Calculated properties

## SC16 GaAs
DFT-LDA results
remark: doubtful: it includes the strain energy of another functional's geometry
formation enthalpy: -0.20 eV per atom
observed: GaAs (F-43m): formation enthalpy -87.8 kJ/mol, or -0.455 eV per atom (at 298 K, by tin solution calorimetry)